YCu3Cr4O12 in Im-3 | r2SCAN+U | formation energy -2.02 eV/atom
pyrite-type CdS₂ in Pa3̄ | PBEsol, with HSE06's band energies | acoustic phonons' share of the holes' resistance, to the nearest 5% 5 % | momentum relaxation time of holes 13 fs | hole mobility from full matrix elements, along the best axis 38 cm²/(V s) | size of the Seebeck coefficient with 10¹⁸ holes per cm³, by that model 520 μV/K | holes' density-of-states mass on HSE06's bands 1.46 mₑ | weighted hole mobility, the mobility times the density-of-states mass to the power 3/2 68 cm²/(V s)
Y5ZnTe4 in I4/m, (310) surface | r²SCAN | surface energy 0.55 J/m2
Sr₆MgSn(BO₃)₆ in R3̄ | r²SCAN | net magnetic moment 0.00 μB/atom
(111) rock salt SnAs surface | r²SCAN | surface energy 0.30 J/m2
Na3InO3 in P21/c | r²SCAN | volume 14.9 Å³/atom
(111̄) Ba₂W₃O₁₀ surface in C2/m | r2SCAN+rVV10 | surface energy 1.04 J/m2
Sc4In2O9 in P-3c1 | Meep, on r2SCAN with the gap of HSE06 | efficiency of a flat lens's zone at 532 nm 27.9 %
Ba₂LuCuO₄ in P4/mmm | r²SCAN | formation energy -2.73 eV/atom
epsilon-Co in P4₁32 | r²SCAN | bulk modulus 215 GPa; vs lab value: Co (P63/mmc): bulk modulus 182 GPa
Ti₃Ni₄Zn in R3̄m | r²SCAN | bulk modulus 171 GPa
FeIr in R3̄m | r²SCAN | largest atomic moment 3.07 μB | magnetisation 0.00 T | size of the spin polarisation at Fermi level 0.00 % | lead of parallel spins over the best other order -116 meV per magnetic atom
Na₂Nb₄O₁₁ in R3c | r2SCANh | calculated band gap 4.16 eV; vs lab value: Na2Nb4O11 (C2/c): band gap 3.6 eV (powder)
GaCr(BO₃)₂ in R3̄ | Boltzmann equation in r2SCAN+U (remark: without scattering by spins) | ratio of the best direction's lattice thermal conductivity to the worst's at 300 K by the Boltzmann equation in r2SCAN+U 1.12 | lattice thermal conductivity in its worst direction at 300 K by the Boltzmann equation in r2SCAN+U 22.14 W/(m K) | mean lattice thermal conductivity at 300 K by the Boltzmann equation in r2SCAN+U 23.84 W/(m K) | mean lattice thermal conductivity in r2SCAN+U at 300 K in grains of 20 nm 7.32 W/(m K)
Ta5Re3 in Im-3m, (110) surface | r²SCAN | surface energy 3.21 J/m2
Ba3Mo2O7 in I4/mmm | r2SCANh | calculated band gap 1.13 eV